First-principles data

## ZrRuP (space group P31m), neutral P-on-Ru antisite, 27-atom cell, from the pure elements
r2SCAN results
formation energy: 1.3 eV

## chalcopyrite CuGaS2 (space group I-42d)
r2SCAN results
volume: 19 Å³/atom
experiment: volume = 18.75 Å³/atom (diffraction)

## TaNbP2 (space group Pc)
PBEsol results
mean distance from Nb to its 6 nearest neighbours: 2.520 Å
mean distance from Ta to its 6 nearest neighbours: 2.519 Å

## rhombohedral CdMg₄Se₅ (space group R3m), (112̄0) slab, 4.3 Å film
LAK results
remark: doubtful: it includes the strain energy of another functional's geometry
surface energy: 0.4 J/m2